{"compound": "ZnSnSb₂", "space_group": "I4̄2d", "system": "Zn vacancy defect, growth conditions giving the lowest defect formation energy", "method": "r²SCAN+rVV10 with HSE06 band edges", "remark": "further charges may be stable", "ΔEf(q = 0) with the Fermi energy at the VBM [eV]": 1.36, "ΔEf(q = -2) with the Fermi energy at the VBM [eV]": 1.55}
{"compound": "alpha-Zn₃V₂O₈", "lab value": "band gap 2.96 eV (powder, UV-vis absorption edge with integrating sphere)", "method": "r2SCAN", "calculated minimum direct band gap [eV]": 3.12}